{"formula": "Ga2NAs", "sg": "P3m1", "xc": "MACE-MPA-0+D3(BJ) (machine-learned potential)", "volume [Å³/atom]": 16.7}
{"formula": "CuTaO3", "sg": "R-3c", "case": "at 4 GPa", "xc": "PET-OMat-S (machine-learned potential)", "volume [Å³/atom]": 11.1}
{"formula": "ordered Sn0.25Ge0.75Se0.75Te0.25", "sg": "#6", "case": "-3% equibiaxial strain in (001)", "xc": "rev-vdW-DF2", "lattice constant a [Å]": 4.507, "lattice constant b [Å]": 3.879, "lattice constant c [Å]": 11.39, "density [g/cm³]": 5.846, "mean distance to the nearest neighbour [Å]": 2.661, "shortest distance from Se to its first shell of neighbours [Å]": 2.581}
{"formula": "Cd2HgS3", "sg": "#156", "case": "+1% equibiaxial strain in (0001)", "xc": "PET-OMAD-S (machine-learned potential)", "volume [Å³/atom]": 25.2}
{"formula": "AlBN2", "sg": "P-6m2", "xc": "r2SCAN meta-GGA", "calculated band gap [eV]": 2.79}
{"formula": "GeSi2O6", "sg": "#5", "case": "uniaxially strained by -0.8% along [001]", "xc": "DFT-LDA", "energy relative to the unstrained cell [meV/atom]": 0.238, "uniaxial stress, positive in tension [GPa]": -0.832}
{"formula": "CoSn", "sg": "P63/mmc", "xc": "DFT (PBE)", "lowest optical phonon at the zone centre (negative if imaginary) [cm⁻¹]": 133.7}
{"formula": "GeSi2N4", "sg": "#11", "case": "uniaxially strained by -0.5% along [001]", "xc": "GFN1-xTB (tight binding)", "hole mass (harmonic mean over directions) [m_e]": 2.043, "energy relative to the unstrained cell [meV/atom]": 0.195, "uniaxial stress, positive in tension [GPa]": -1.049}
{"formula": "ordered Si0.5Ge0.5", "sg": "#51", "case": "applied [010]–[100] shear of +5.4%", "xc": "Tersoff (force field)", "remark": "without LO-TO splitting", "highest zone-center phonon [cm-1]": 511, "experimental value": "Si0.5Ge0.5 (diamond-type random alloy, Fd-3m): highest zone-centre phonon 490 cm⁻¹ (film, 300 K, Raman scattering)"}
{"formula": "ordered PtGe0.5Si0.5", "sg": "#123", "case": "at a pressure of 8 GPa", "xc": "DFT (PBEsol)", "density of states within about 0.2 eV of the Fermi level [states/eV per atom]": 0.470, "mean Fermi velocity [10⁵ m/s]": 6.671}
{"formula": "WNbTe4", "sg": "#11", "xc": "LAK", "remark": "doubtful: it includes the strain energy of another functional's geometry", "formation energy [eV/atom]": -0.13}
{"formula": "Ba2SrTi3O9", "sg": "#99", "xc": "DFT (PBE)", "volume [Å³/atom]": 13.0}
{"formula": "ordered AlSb0.25As0.75", "sg": "#215", "xc": "DFT (PBE)", "formation energy [eV/atom]": -0.39}
{"formula": "MoGeNi", "sg": "I4mm", "xc": "MACE-MPA-0 (machine-learned potential)", "shear modulus (Hill average) [GPa]": 30.89, "Young's modulus (Hill average) [GPa]": 87.55, "elastic constant C11 [GPa]": 195.3, "elastic constant C12 [GPa]": 154.5, "elastic constant C13 [GPa]": 169.1, "elastic constant C33 [GPa]": 226.4}
{"formula": "MgHfTa2O8", "sg": "#3", "xc": "MACE-MPA-0 (machine-learned potential)", "bulk modulus [GPa]": 158}
{"formula": "GaAlAs2", "sg": "P3m1", "xc": "DFT-LDA", "elastic constant C33 [GPa]": 159.1, "elastic constant C44 [GPa]": 34.88, "Poisson's ratio (Hill average)": 0.256, "Vickers hardness (empirical estimate) [GPa]": 6.514, "longitudinal speed of sound in a polycrystal [km/s]": 5.348, "transverse speed of sound in a polycrystal [km/s]": 3.064}
{"formula": "Hg7SeSTe5", "sg": "Cm", "case": "+0.75% biaxial strain in the (001) plane", "xc": "DFT-LDA", "volume [Å³/atom]": 31.6}
{"formula": "anatase-type ZrO2", "xc": "DFT (PBE)", "remark": "doubtful", "hole mass (harmonic mean over directions) [m_e]": 1.209}
{"formula": "polar orthorhombic HfO2", "sg": "#29", "xc": "PET-OMat-S (machine-learned potential)", "volume [Å³/atom]": 11.2, "experimental value": "HfO2 (P21/c): volume 11.53 Å³/atom (diffraction)"}
{"formula": "Ti3HfCN3", "sg": "#38", "case": "+2.25% equibiaxial strain in (100)", "xc": "DFT-LDA", "density of states within about 0.2 eV of the Fermi level [states/eV per atom]": 0.377}
{"formula": "CdPbSe2", "sg": "#123", "xc": "PW91", "volume [Å³/atom]": 26.9}
{"formula": "Ga7P5As2", "sg": "#160", "xc": "DFT (PBE)", "remark": "doubtful", "mean electronic relative permittivity": 11.78, "long-wavelength refractive index (mean over directions)": 3.432}
{"formula": "ordered Ba0.5Sr0.5PbO3", "sg": "#123", "xc": "SCAN", "remark": "doubtful", "density of states within about 0.2 eV of the Fermi level [states/eV per atom]": 0.086}
{"formula": "WMoS2Se2", "sg": "P3m1", "xc": "PBE+D3(BJ)", "calculated smallest direct gap [eV]": 1.449, "experimental value": "WMoS2Se2 (alloy, P63/mmc): optical gap 1.74 eV (nanostructure, UV-Vis absorbance)"}